Compound	Space group	System	Method	Remark	Result	measured
V<sub>3</sub>Ti<sub>5</sub>Si<sub>8</sub>	Cmmm, No. 65	+2% uniaxial deformation along [001]	LDA	-	density of states within about 0.4 eV of the Fermi level 0.743 states/eV per atom	-
Au<sub>2</sub>Hf	I4/mmm, No. 139	at p = 4 GPa	MACE-MPA-0 (machine-learned potential)	without LO-TO splitting	highest zone-center phonon 154 cm⁻¹	-
MoO<sub>3</sub>	Cmcm, No. 63	-	PBEsol	-	computed band gap 0.00 eV	MoO3 (orthorhombic alpha-MoO3, Pnma): band gap 3.2 eV
Hf<sub>2</sub>AgInO<sub>6</sub>	I-42m, No. 121	-	SevenNet-0 (machine-learned potential)	without LO-TO splitting	highest zone-center phonon 813 cm⁻¹	-
ZrHfO<sub>4</sub>	Pc, No. 7	ε<sub>biax</sub> = +0.8% in the (001) plane	SCAN	-	electron effective mass 2.17 electron masses	-
Sc2InGaO6	P-3m1	-	SevenNet-0 (machine-learned potential)	-	bulk modulus 162 GPa	-
Mg4As2Se	P-6m2	-	PBEsol	-	lowest optical phonon at the zone centre (negative if imaginary) 29.16 cm⁻¹	-
VTiC<sub>2</sub>	R-3m, No. 166	ε<sub>biax</sub> = -2% in the (11-20) plane	PBE	-	volume 9.3 Å³ per atom	-
tetragonal rutile SnO<sub>2</sub>	-	ε<sub>biax</sub> = -1% in the (001) plane	HSE06@PBE	-	computed band gap 2.45 eV	unstrained SnO2 (rutile, P42/mnm): band gap 3.5 eV
ZrSiC<sub>2</sub>	P6<sub>3</sub>mc, No. 186	-	PBE	-	formation energy -0.04 eV per atom	-
BiCdBaF	P4/nmm, No. 129	+2% uniaxial deformation along [001]	PET-MAD-S 1.6 (machine-learned potential)	without LO-TO splitting	highest zone-center phonon 214 cm⁻¹	-
BaErMn4O7	P1	-	PBE+U	-	volume 14.6 Å³ per atom	-